## ordered In0.5Ga0.5Te in P4/mmm, tetragonal
LDA results
average volume per atom: 26.2 Å³/atom

## rock-salt rubidium chloride, at 1.5 GPa
PBEsol results
calculated E_g: 5.03 eV
lab value: RbCl (rocksalt, Fm-3m) at ambient pressure: band gap = 8.2 eV (80 K, direct, Γ15(3/2)-Γ1 interband threshold, optical absorption)

## potassium lanthanum ruthenium oxide KLaRu2O6 in I-42m, tetragonal, +0.75% biaxial strain in the (001) plane
MACE-MPA-0 (machine-learned potential) results
energy relative to the unstrained structure: 0.778 meV/atom
avg. in-plane stress (+ = tension): 1.331 GPa

## ScInO3 in R-3
HSE06 results
calculated E_g: 4.55 eV

## Ti-Ta-Ru compound TiTaRu2 in P4/mmm, tetragonal
PBEsol results
remark: without LO-TO splitting
ω_max(Γ): 274 cm-1

## Fe2CoNi in P4/mmm
LDA results
average volume per atom: 10.6 Å³/atom

## ordered CdS0.5Se0.5 in P3m1, trigonal, +1% uniaxial strain along [0001]
PBE results
lattice constant a: 4.278 Å
c-axis lattice parameter: 7.076 Å
crystal density: 4.973 g/cc
average nearest-neighbour interatomic distance: 2.605 Å
shortest bond length from Se to its first coordination sphere: 2.661 Å
longest Se–neighbour distance in the first coordination sphere: 2.698 Å

## orthorhombic iron monoselenide in Cmme, orthorhombic, -1.5% biaxial strain in the (001) plane
rVV10 results
magnetic moment per atom: 0.00 Bohr magnetons per atom

## silver bismuth fluoride AgBiF4 in R-3m, rhombohedral
LDA results
remark: without LO-TO splitting
ω_max(Γ): 419 cm-1

## open-framework Si (Si24) in Cmcm, at 6 GPa
spline MEAM (force field) results
average volume per atom: 19.7 Å³/atom
lab value: Si (Fd-3m) at ambient pressure: volume = 20.02 Å³/atom (298 K, diffraction)

## lead zirconate titanate 50/50 in P4/mmm, tetragonal
PBEsol results
remark: doubtful
electron band mass: 0.27 m_0

## magnesium manganese oxide Mg2Mn3O8 in Pmn2_1, orthorhombic
PBE+U results
average volume per atom: 10.6 Å³/atom

## scheelite-type yttrium vanadate
r2SCAN+rVV10 results
remark: doubtful: it includes the strain energy of another functional's geometry
formation enthalpy: -3.34 eV per atom

## Pd-Pb compound PdPb2 in I4/mcm, tetragonal, at 1.5 GPa
r2SCAN results
average volume per atom: 23.0 Å³/atom
lab value: PdPb2 (I4/mcm) at ambient pressure: volume = 22.95 Å³/atom (diffraction)

## ordered Ge0.5Si0.5O2 in P2/c, monoclinic, +2% biaxial strain in the (001) plane
PBE results
average volume per atom: 8.9 Å³/atom

## Cd2AsCl in P3m1, trigonal
SevenNet-0 (machine-learned potential) results
shear modulus (VRH average): 7.18 GPa
isotropic Young's modulus in the Voigt–Reuss–Hill (VRH) scheme: 19.66 GPa
C11: 51.37 GPa
C12: 35.92 GPa
C13: 12.52 GPa
C33: 26.17 GPa